| Compound | Space group | Case | measured | Theory | Remark | Result |
|---|---|---|---|---|---|---|
| CaMn2SnO6 | Amm2, No. 38 | - | - | r²SCAN | - | net magnetization 0.71 μ_B/atom |
| CuAu-ordered GaP0.5As0.5 | P-4m2, No. 115 | +1% uniaxial strain along [001], other dimensions held | GaP0.5As0.5 (alloy, F-43m): smallest direct gap 2.04 eV (polycrystal, 1e+17 carriers per cm³, 300 K, electroreflectance) | HSE06@PBE | - | calculated smallest direct gap 1.839 eV |
| Hf2Ti2VN5 | R-3m | -1.5% uniaxial strain along [11-20] | - | PET-OMAD-S (machine-learned potential) | - | E(ε) − E(0) 2.392 meV/atom; stress along the uniaxial loading direction (positive for tension) -5.112 GPa |
| hcp Lu | - | - | volume 29.69 Å³/atom (diffraction) | GGA-PBEsol | - | volume 27.5 Å3/atom |
| ordered CdS0.5Se0.5 | P4/mmm, No. 123 | - | - | vdW-DF-C09 | - | volume 21.3 Å3/atom |
| BaMgS2O7 | Ama2, No. 40 | - | - | GGA-PBEsol | - | calculated band-gap energy 0.58 eV |
| GdPtHgCd | F-43m | - | - | GGA-PBE | - | average DOS within approximately ±0.2 eV of the Fermi level 0.601 states/eV per atom; mean Fermi speed 6.602 10⁵ m/s; spin polarization near the Fermi level -1.47 %; largest on-site spin moment 6.802 μB |
| Gd2RhCuZn2 | Pnma, No. 62 | - | - | PBE+U | - | E_form -0.48 eV per atom |
| IrNi2Si6 | Immm, No. 71 | - | - | LAK | - | average DOS within approximately ±0.2 eV of the Fermi level 0.143 states/eV per atom |
| rock-salt HfC | - | +1% biaxial strain in the (001) plane | - | GGA-PBEsol | - | lowest zone-centre optic mode frequency (negative when imaginary) 420.7 1/cm |
| AsGa2AlN4 | P-4m2 | at 3 GPa | - | r²SCAN+D4 | - | volume 11.8 Å3/atom |
| InCu3S3 | R-3, No. 148 | - | - | GGA-PBEsol | - | average DOS within approximately ±0.4 eV of the Fermi level 0.187 states/eV per atom |
| ordered Ge0.625Si0.375 | P3m1, No. 156 | -3.6% uniaxial strain along [0001], other dimensions held | - | r²SCAN | - | E(ε) − E(0) 17.95 meV/atom; stress along the uniaxial loading direction (positive for tension) -7.492 GPa |
| TiMoCN | R3m, No. 160 | - | - | PW91 | - | average DOS within approximately ±0.2 eV of the Fermi level 0.401 states/eV per atom; mean Fermi speed 5.116 10⁵ m/s |
| TiTa2NbN4 | R3m, No. 160 | at 2 GPa | - | r²SCAN | - | a-axis lattice constant 3.070 Å; cell length c 30.36 Å; D_calc 11.23 g/cm³; nearest-neighbor distance averaged over all atoms 2.159 Å; shortest Ta–neighbor distance in the first coordination shell 2.165 Å; distance from tantalum to the furthest atom in its first coordination sphere 2.185 Å |
| Pb3Ge2Te5 | R-3m | - | - | LDA | doubtful: it includes the strain energy of another functional's geometry | E_form -0.23 eV per atom |
| ordered Hf0.5Zr0.5O2 | P-4m2, No. 115 | +1.6% biaxial strain in the (110) plane | - | GW (G0W0 from PBE) | - | calculated band-gap energy 5.84 eV |
| HfSiO4 | Cmmm, No. 65 | at 6 GPa | - | GGA-PBE | - | direction-averaged hole mass mh (harmonic mean) 1.678 m_e |
| Sn2PbSi | R3m | - | - | PET-OMAD-S (machine-learned potential) | - | VRH shear modulus G 16.58 GPa; polycrystalline Young's modulus (Hill) 44.00 GPa; elastic stiffness c11 66.05 GPa; elastic stiffness c12 29.85 GPa; elastic stiffness c13 28.42 GPa; elastic stiffness c33 75.88 GPa |
| Cd2ZnSeTe2 | Imm2, No. 44 | +4.5% shear strain between [010] and [001] | - | HSE06@PBE | - | calculated band-gap energy 1.47 eV |
| In4PAs2Sb | P3m1, No. 156 | - | - | GGA-PBEsol | without LO-TO splitting | top zone-centre optical mode 298 1/cm |
| chalcopyrite CuAlSe2 | I-42d, No. 122 | +1.5% biaxial strain in the (001) plane | - | GGA-PBEsol | without LO-TO splitting | top zone-centre optical mode 352 1/cm |
| CaAu2ZrSn2 | R3m | - | - | SevenNet-l3i5 (machine-learned potential) | - | volume 24.6 Å3/atom |
| InB3N4 | Pmm2, No. 25 | - | - | rev-vdW-DF2 | - | E_form -0.16 eV per atom |